Relaxed structures from a DFT study of vanadium (V, which isn't a vacancy) on Ge's site in GeSi (F-43m)

They can include metastable forms and reference structures, such as a clean host or a free molecule. Learned potentials proposed many of the starting structures, and made any amorphous part.

A periodic cell (Ge26Si27V, charge +1, net moment 2 μB), relaxed in DD-RSH-CAM:
54
Lattice="-8.3202 0 8.3202 0 8.3202 8.3202 -8.3202 8.3202 0" pbc="T T T"
Ge -2.855 0.139 2.833
Ge -5.573 2.844 2.751
Ge -8.316 5.586 2.81
Si -4.167 4.193 4.153
Si -6.913 6.993 4.162
Si -9.686 9.752 4.186
Ge -5.485 0.14 5.465
Ge -2.769 2.823 5.547
Ge -5.56 5.564 5.538
Ge -8.323 2.729 5.614
Ge -11.077 5.563 5.565
Ge -8.322 8.336 5.556
Si -6.927 4.167 6.934
Si -9.694 6.949 6.947
Si -4.178 6.971 6.908
Si -6.932 9.733 6.927
Si -9.695 12.507 6.941
Si -12.45 9.753 6.952
Ge -11.031 2.731 8.323
Ge -5.59 2.746 8.333
Ge -8.319 5.542 8.321
Ge -2.842 5.535 8.288
Ge -13.837 5.588 8.332
Ge -11.083 8.337 8.319
Ge -5.562 8.331 8.312
Ge -8.324 11.108 8.315
V -8.221 16.107 8.423
Si -15.327 9.606 9.63
Si -9.705 4.167 9.716
Si -6.944 6.948 9.696
Si -12.475 6.991 9.728
Si -9.712 9.734 9.707
Si -4.212 9.762 9.679
Si -12.519 12.439 9.71
Si -6.967 12.534 9.679
Si -9.994 15.142 9.916
Ge -8.303 2.744 11.046
Ge -11.1 5.565 11.084
Ge -5.564 5.553 11.074
Ge -8.328 8.33 11.079
Ge -13.856 8.409 11.101
Ge -11.088 11.117 11.107
Si -6.963 9.762 12.431
Si -15.25 12.438 12.439
Si -9.73 6.971 12.466
Si -12.445 9.718 12.516
Si -9.697 12.455 12.526
Si -12.484 15.223 12.476
Ge -8.344 5.534 13.795
Ge -11.051 8.372 13.912
Ge -13.853 11.117 13.871
Si -15.045 15.146 14.967
Si -12.437 12.456 15.263
Si -9.572 9.556 15.392

A periodic cell (Ge26Si27V, charge -1, net moment 2 μB), relaxed in DD-RSH-CAM:
54
Lattice="-8.3202 0 8.3202 0 8.3202 8.3202 -8.3202 8.3202 0" pbc="T T T"
Ge -2.784 0.013 2.784
Ge -5.55 2.78 2.772
Si -6.926 6.955 4.139
Si -4.162 4.182 4.159
Si -9.702 9.723 4.157
Ge -5.536 0.013 5.536
Ge -2.772 2.781 5.545
Ge -5.552 5.566 5.547
Ge -8.32 8.317 5.542
Si -6.928 4.161 6.925
Si -9.709 6.935 6.933
Si -4.145 6.954 6.922
Si -12.48 9.724 6.936
Si -6.928 9.712 6.929
Si -9.705 12.49 6.935
Ge -8.32 5.537 8.32
Ge -2.791 5.533 8.319
Ge -11.099 8.318 8.321
Ge -5.542 8.318 8.322
Ge -13.873 11.09 8.33
Ge -8.319 11.09 8.32
V -8.304 16.504 8.336
Si -9.714 4.162 9.712
Si -6.932 6.934 9.708
Si -12.498 6.952 9.716
Si -15.274 9.723 9.687
Si -9.711 9.713 9.712
Si -4.158 9.727 9.702
Si -12.489 12.473 9.692
Si -6.937 12.493 9.705
Si -9.772 15.205 9.763
Ge -11.091 5.564 11.092
Ge -8.319 8.319 11.099
Ge -13.872 8.374 11.086
Ge -16.627 11.092 11.088
Ge -11.097 11.099 11.1
Ge -13.862 13.858 11.097
Ge -8.328 13.854 11.11
Si -9.716 6.955 12.498
Si -12.477 9.706 12.485
Si -6.94 9.727 12.485
Si -15.268 12.475 12.472
Si -9.691 12.473 12.492
Si -12.479 15.268 12.482
Ge -8.318 5.533 13.851
Ge -11.08 8.373 13.88
Ge -13.861 11.1 13.864
Ge -8.34 11.087 13.88
Ge -11.096 13.857 13.865
Si -15.194 15.204 15.192
Si -9.674 9.706 15.287
Si -12.467 12.472 15.27
Ge -11.081 11.086 16.624
Ge -13.85 13.852 16.635

A periodic cell (Ge26Si27V, charge -2, net moment 3 μB), relaxed in DD-RSH-CAM:
54
Lattice="-8.3202 0 8.3202 0 8.3202 8.3202 -8.3202 8.3202 0" pbc="T T T"
Si -6.931 6.928 4.144
Si -4.158 4.162 4.162
Si -9.707 9.714 4.15
Ge -8.319 8.311 5.54
Ge -2.801 8.316 5.517
Ge -5.554 5.541 5.558
Ge -11.082 11.093 5.557
Si -6.927 4.127 6.937
Si -9.705 6.926 6.936
Si -4.143 6.922 6.941
Si -12.488 9.715 6.933
Si -6.93 9.709 6.933
Si -9.702 12.506 6.937
V -8.368 0.135 8.277
Ge -8.317 5.519 8.322
Ge -11.1 8.311 8.322
Ge -5.537 8.312 8.323
Ge -8.315 11.099 8.324
Ge -13.864 11.069 8.363
Ge -11.069 13.874 8.361
Si -9.702 4.127 9.714
Si -12.495 6.927 9.71
Si -6.93 6.924 9.71
Si -9.706 9.709 9.71
Si -4.146 9.711 9.714
Si -12.476 12.48 9.688
Si -6.932 12.511 9.71
Si -9.659 15.291 9.677
Si -15.212 9.673 9.75
Ge -11.081 5.54 11.088
Ge -13.843 8.331 11.117
Ge -8.316 8.312 11.103
Ge -16.596 11.071 11.098
Ge -11.097 11.094 11.104
Ge -5.554 11.092 11.087
Ge -13.856 13.85 11.103
Ge -8.354 13.877 11.081
Ge -11.075 16.611 11.084
Si -9.697 6.922 12.498
Si -12.478 9.693 12.482
Si -6.926 9.711 12.494
Si -15.271 12.482 12.484
Si -9.688 12.49 12.476
Si -12.48 15.278 12.482
Ge -8.351 11.094 13.848
Ge -13.856 11.094 13.863
Ge -16.597 13.875 13.892
Ge -11.1 13.854 13.861
Ge -13.877 16.612 13.887
Si -9.807 9.755 15.151
Si -12.485 12.491 15.273
Si -15.285 15.294 15.304
Ge -11.111 11.094 16.61
Ge -13.882 13.877 16.608

A periodic cell (Ge26Si27V, charge +1), relaxed in DD-RSH-CAM:
54
Lattice="-8.3202 0 8.3202 0 8.3202 8.3202 -8.3202 8.3202 0" pbc="T T T"
Ge -2.688 2.698 0.028
V -7.954 7.836 0.368
Ge -2.833 0.075 2.805
Ge -5.571 2.825 2.752
Si -4.174 4.191 4.144
Si -6.944 6.982 4.128
Si -9.703 9.731 4.166
Ge -5.515 0.074 5.486
Ge -2.792 2.791 5.527
Ge -0.06 5.511 5.472
Ge -5.565 5.58 5.508
Ge -8.327 8.331 5.541
Ge -8.299 2.7 5.634
Ge -11.082 5.539 5.56
Ge -5.543 11.093 5.553
Si -6.935 4.201 6.912
Si -9.707 6.951 6.931
Si -4.184 6.968 6.901
Si -12.472 9.729 6.935
Si -6.94 9.719 6.926
Si -9.714 12.473 6.923
Ge -5.545 2.812 8.28
Ge -2.847 5.508 8.254
Ge -13.883 5.58 8.304
Ge -8.328 5.554 8.314
Ge -11.097 8.33 8.311
Ge -5.561 8.325 8.313
Ge -8.332 11.092 8.309
Si -15.334 9.804 9.624
Si -9.727 4.2 9.708
Si -6.945 6.946 9.695
Si -12.509 6.984 9.699
Si -9.714 9.717 9.7
Si -4.201 9.743 9.692
Si -12.495 12.468 9.722
Si -6.966 12.513 9.676
Si -9.905 15.24 9.705
Ge -8.354 2.812 11.094
Ge -11.129 5.582 11.077
Ge -5.563 5.552 11.078
Ge -8.327 8.324 11.079
Ge -13.891 8.393 11.069
Ge -11.086 11.094 11.097
Ge -8.342 13.897 11.078
Si -6.951 9.744 12.442
Si -9.738 6.97 12.46
Si -12.434 9.717 12.526
Si -9.704 12.443 12.524
Si -15.239 12.469 12.467
Si -12.479 15.223 12.48
Ge -10.999 8.354 13.965
Si -15.253 15.241 15.056
Si -12.436 12.441 15.258
Si -9.422 9.481 15.542

A periodic cell (Ge26Si27V, charge +1, net moment 2 μB), relaxed in DD-RSH-CAM with forces of up to 0.15 eV/Å left:
54
Lattice="-8.3202 0 8.3202 0 8.3202 8.3202 -8.3202 8.3202 0" pbc="T T T"
Ge -5.576 2.85 2.745
Ge -2.86 0.136 2.833
Ge -8.326 5.595 2.807
Si -4.176 4.209 4.144
Si -6.916 6.997 4.159
Si -9.694 9.758 4.182
Ge -5.485 0.136 5.46
Ge -2.78 2.837 5.537
Ge -5.57 5.569 5.542
Ge -8.33 2.717 5.624
Ge -11.067 5.561 5.575
Ge -8.324 8.345 5.55
Si -6.934 4.162 6.935
Si -9.693 6.962 6.949
Si -4.179 6.971 6.909
Si -6.939 9.734 6.933
Si -12.454 9.759 6.944
Si -9.7 12.516 6.936
Ge -11.02 2.721 8.315
Ge -5.594 2.744 8.333
Ge -8.322 5.546 8.318
Ge -2.85 5.533 8.291
Ge -13.842 5.599 8.319
Ge -11.09 8.345 8.317
Ge -5.563 8.333 8.313
Ge -8.328 11.121 8.311
V -8.19 16.066 8.455
Si -15.313 9.606 9.644
Si -9.704 4.163 9.708
Si -6.948 6.95 9.693
Si -12.481 6.996 9.724
Si -9.706 9.734 9.701
Si -4.209 9.766 9.676
Si -12.52 12.43 9.712
Si -6.971 12.545 9.674
Si -10.012 15.138 9.918
Ge -8.303 2.742 11.041
Ge -11.098 5.569 11.072
Ge -5.568 5.551 11.069
Ge -8.327 8.334 11.079
Ge -13.845 8.418 11.114
Ge -11.082 11.112 11.108
Si -6.964 9.766 12.433
Si -15.248 12.43 12.436
Si -9.73 6.97 12.462
Si -12.431 9.719 12.531
Si -9.693 12.448 12.531
Si -12.48 15.214 12.479
Ge -8.342 5.532 13.786
Ge -11.038 8.369 13.923
Ge -13.855 11.113 13.878
Si -15.046 15.144 14.948
Si -12.434 12.451 15.266
Si -9.547 9.519 15.417

A periodic cell (Ge26Si27V, net moment 1 μB), relaxed in DD-RSH-CAM:
54
Lattice="-8.3202 0 8.3202 0 8.3202 8.3202 -8.3202 8.3202 0" pbc="T T T"
Ge -2.759 2.774 0.018
Ge -2.792 0.035 2.793
Ge -5.55 2.787 2.774
Si -6.939 6.957 4.139
Si -4.161 4.181 4.159
Si -9.703 9.725 4.167
Ge -5.526 0.036 5.526
Ge -2.773 2.787 5.545
Ge -0.006 5.516 5.514
Ge -5.539 5.582 5.531
Ge -8.323 8.32 5.543
Ge -5.548 11.089 5.548
Ge -8.31 2.774 5.565
Ge -11.088 5.547 5.553
Si -6.925 4.199 6.914
Si -9.705 6.943 6.935
Si -4.146 6.959 6.929
Si -12.47 9.724 6.936
Si -6.933 9.705 6.932
Si -9.7 12.481 6.938
Ge -5.55 2.793 8.292
Ge -2.805 5.517 8.309
Ge -8.32 5.551 8.322
Ge -11.097 8.319 8.319
Ge -5.543 8.32 8.322
Ge -8.32 11.082 8.32
Ge -5.513 13.828 8.323
V -8.284 16.425 8.348
Si -15.312 9.774 9.641
Si -9.725 4.198 9.719
Si -6.935 6.944 9.706
Si -12.501 6.957 9.704
Si -9.708 9.706 9.708
Si -4.17 9.725 9.705
Si -12.5 12.466 9.711
Si -6.942 12.482 9.701
Si -9.805 15.17 9.8
Ge -8.341 2.79 11.086
Ge -5.551 5.55 11.089
Ge -11.107 5.582 11.104
Ge -8.318 8.32 11.098
Ge -13.901 8.368 11.06
Ge -11.093 11.089 11.093
Ge -8.324 13.83 11.127
Si -9.709 6.959 12.497
Si -12.48 9.711 12.482
Si -6.94 9.726 12.475
Si -15.249 12.464 12.459
Si -9.71 12.457 12.509
Si -12.479 15.25 12.481
Ge -11.058 8.37 13.903
Si -15.153 15.165 15.153
Si -9.625 9.73 15.341
Si -12.451 12.456 15.251

A periodic cell (Ge26Si27V, net moment 3 μB), relaxed in DD-RSH-CAM:
54
Lattice="-8.3202 0 8.3202 0 8.3202 8.3202 -8.3202 8.3202 0" pbc="T T T"
Ge -2.797 0.071 2.796
Ge -5.55 2.8 2.772
Ge -8.313 5.532 2.816
Si -4.161 4.19 4.159
Si -6.92 6.968 4.151
Si -9.693 9.741 4.17
Ge -5.524 0.072 5.524
Ge -2.771 2.803 5.548
Ge -5.55 5.57 5.546
Ge -8.322 8.327 5.544
Ge -8.338 2.758 5.584
Ge -11.087 5.554 5.555
Si -6.931 4.171 6.928
Si -9.703 6.946 6.937
Si -4.154 6.969 6.916
Si -12.467 9.741 6.947
Si -6.932 9.715 6.931
Si -9.698 12.495 6.94
Ge -11.059 2.758 8.307
Ge -5.576 2.765 8.332
Ge -13.827 5.532 8.333
Ge -2.81 5.539 8.307
Ge -8.32 5.55 8.321
Ge -11.095 8.327 8.32
Ge -5.546 8.327 8.32
Ge -8.321 11.096 8.32
V -8.309 16.347 8.329
Si -15.311 9.662 9.646
Si -9.711 4.171 9.711
Si -6.937 6.946 9.703
Si -12.488 6.968 9.722
Si -9.71 9.715 9.709
Si -4.173 9.74 9.692
Si -12.507 12.459 9.702
Si -6.942 12.494 9.701
Si -9.848 15.146 9.85
Ge -8.304 2.763 11.062
Ge -11.092 5.57 11.092
Ge -5.552 5.557 11.087
Ge -8.321 8.327 11.095
Ge -13.877 8.389 11.083
Ge -11.094 11.107 11.096
Si -9.723 6.969 12.488
Si -12.479 9.716 12.482
Si -6.95 9.741 12.47
Si -15.257 12.458 12.451
Si -9.7 12.455 12.513
Si -12.479 15.251 12.482
Ge -8.329 5.538 13.828
Ge -11.08 8.391 13.881
Ge -13.865 11.107 13.867
Si -15.107 15.144 15.111
Si -9.64 9.652 15.322
Si -12.448 12.455 15.261

A periodic cell (Ge26Si27V, charge +1, atomic moments summing to 1.7 μB), relaxed in r2SCAN with forces of up to 0.19 eV/Å left:
54
Lattice="-8.3202 0 8.3202 0 8.3202 8.3202 -8.3202 8.3202 0" pbc="T T T"
Ge -2.823 0.063 2.82
Ge -5.551 2.809 2.769
Ge -8.33 5.551 2.795
Si -4.163 4.189 4.157
Si -6.942 6.962 4.15
Si -9.704 9.735 4.171
Ge -5.511 0.053 5.508
Ge -2.783 2.799 5.544
Ge -5.556 5.575 5.532
Ge -8.323 8.342 5.546
Ge -8.315 2.754 5.576
Ge -11.072 5.554 5.56
Si -6.928 4.174 6.918
Si -9.695 6.949 6.944
Si -4.173 6.955 6.925
Si -12.477 9.733 6.94
Si -6.936 9.726 6.931
Si -9.712 12.494 6.932
Ge -11.052 2.751 8.324
Ge -5.571 2.78 8.311
Ge -13.818 5.531 8.311
Ge -8.319 5.541 8.321
Ge -2.816 5.545 8.306
Ge -11.091 8.344 8.317
Ge -5.554 8.339 8.318
Ge -8.322 11.121 8.316
V -8.263 16.335 8.38
Si -15.336 9.717 9.629
Si -9.718 4.174 9.716
Si -6.943 6.946 9.697
Si -12.478 6.956 9.7
Si -9.706 9.728 9.704
Si -4.175 9.734 9.701
Si -12.503 12.454 9.706
Si -6.937 12.504 9.698
Si -9.861 15.198 9.825
Ge -8.331 2.779 11.079
Ge -5.569 5.544 11.074
Ge -11.099 5.576 11.093
Ge -8.322 8.339 11.086
Ge -13.889 8.354 11.064
Ge -11.104 11.098 11.1
Si -9.705 6.954 12.478
Si -12.468 9.692 12.491
Si -6.935 9.729 12.464
Si -9.709 12.444 12.506
Si -15.253 12.455 12.466
Si -12.487 15.215 12.479
Ge -8.327 5.547 13.842
Ge -11.05 8.346 13.912
Ge -13.856 11.097 13.861
Si -15.126 15.186 15.133
Si -12.433 12.436 15.249
Si -9.575 9.644 15.385
